Simulation summary

1. SrYMg4Pt2 (space group Amm2), +1% uniaxial strain along [100]: r²SCAN cell volume per atom 23.1 A^3/atom
2. Bi2Ge2S5 (space group P-3m1, trigonal), +2.4% equibiaxial strain in (0001): LDA cell volume per atom 22.4 A^3/atom
3. Ag5V (space group P2/m, monoclinic): GGA-PBEsol cell volume per atom 16.5 A^3/atom
4. AgCaSb (space group P-6m2, hexagonal): GGA-PBEsol cell volume per atom 25.0 A^3/atom; vs observed: AgCaSb (Pnma): volume 24.75 Å³/atom (diffraction)